Q: What does LDA give for ordered Sc₀.₅Ga₀.₅N in No. 156 (at a pressure of 3 GPa)?
A: The V/N is 12.3 A^3/atom.

Task: estimate the PBE result for Hf3TiCN3 in P4mm (+2% biaxial strain in the (110) plane).
Answer: V/N 11.8 A^3/atom

Q: What does PBE give for cadmium metastannate in No. 12?
A: The V/N is 14.6 A^3/atom.

Q: What does LAK give for cubic perovskite PbSnO3 in Pm-3m?
A: The V/N is 13.8 A^3/atom.
As measured, PbSnO3 (Fd-3m) has a volume of 15.39 Å³/atom (diffraction).

Task: estimate the MACE-MPA-0 (machine-learned potential) result for CoAg in No. 187.
Answer: V/N 14.7 A^3/atom

Task: estimate the PBE+D3(BJ) result for SnSeS in P1.
Answer: V/N 24.1 A^3/atom

Task: estimate the PBE result for CSiO4 in P-3m1.
Answer: V/N 14.0 A^3/atom

Task: estimate the r²SCAN result for yttrium orthoferrite in No. 194 (moments aligned ferromagnetically).
Answer: V/N 12.6 A^3/atom
Measurements on YFeO3 (Pnma) find a volume of 11.19 Å³/atom (diffraction).